DFT results

compound; space group; case; method; remark; electron work function [eV]; lab value
(11-20)-oriented ordered W0.5Mo0.5N surface; P-6m2; 5.7 Å thick film; PBE; -; 4.42; -
TiRuNiAl; P4mm; (110) surface, 6.4 Å film; r2SCAN; -; 4.64; -
β-FeB; Pnma; (001) surface, 9.9 Å film; rev-vdW-DF2; -; 5.02; FeB (Pnma): work function = 3.6 eV
lanthanum iron silicide LaFeSi; P4/nmm; (100) face, 12.1 Å thick film; r2SCAN; doubtful; 3.15; LaFeSi (P4/nmm): work function = 3.2 eV (powder)